Computed values

We ran BLYP on AuIn (No. 11) and found that its near-Fermi-level density of states (DOS, window half-width ≈ 0.2 eV) is 0.284 states/eV per atom and its average Fermi velocity is 11.01 10⁵ m/s.

When UCu$_2$Ge$_2$ (No. 139) is calculated with DFT-PBEsol, the near-Fermi-level density of states (DOS, window half-width ≈ 0.2 eV) is 1.428 states/eV per atom, the degree of spin polarisation around E$_F$ is 79.36 % and the maximum local spin moment is 2.116 Bohr magnetons. As measured, it has an ordered moment of 1.6 μB (ThCr2Si2 type, for U).

When hexagonal close-packed Ni (applied [0001]–[1$\bar{1}$00] shear of +1.5%) is calculated with rev-vdW-DF2, the near-Fermi-level density of states (DOS, window half-width ≈ 0.2 eV) is 2.050 states/eV per atom, the average Fermi velocity is 2.054 10⁵ m/s, the degree of spin polarisation around E$_F$ is -83.30 %, the maximum local spin moment is 0.619 Bohr magnetons, the strain energy E$_s$ is 0.445 meV/atom and the τ is 0.873 GPa. Experiment gives unstrained Ni (Fm-3m) an ordered moment of 0.62 μB (for Ni, neutron scattering).

We ran M11-L on ScPt$_2$Hg (No. 123) and found that its near-Fermi-level density of states (DOS, window half-width ≈ 0.2 eV) is 0.595 states/eV per atom and its average Fermi velocity is 4.365 10⁵ m/s.